Compound, Space group, Theory, Remark, Aggregate compressional wave velocity V_P [km/s], S-wave velocity of the polycrystalline material [km/s], Debye temperature Θ_D from the average sound velocity [K], measured
Cs4I3Br, Im-3m, AM05, -, 2.212, 1.290, 118.6, -
half-Heusler lithium zinc antimonide, -, PET-MAD-S 1.6 (machine-learned potential), -, 4.065, 2.445, 291.1, -
Al4PSb2As, Pmm2, PET-OMAD-S (machine-learned potential), -, 5.254, 2.932, 331.7, -
Al5As3GaP3, Cm, PET-MAD-S 1.6 (machine-learned potential), -, 6.244, 3.602, 427.1, -
Mn2S3Zn, Immm, PBEsol, not the ground state, 5.061, 2.965, 392.6, -
CrPtSb2, P-3m1, PBEsol, -, 3.887, 1.950, 239.6, -
NaCl-type calcium telluride, -, LDA, -, 4.262, 2.519, 266.7, -
CsCl-type CuY, -, PET-OMAD-S (machine-learned potential), -, 4.312, 2.311, 282.7, "CuY (Pnma): Debye temperature = 260 K (calorimetric, calorimetry 2-80 K)"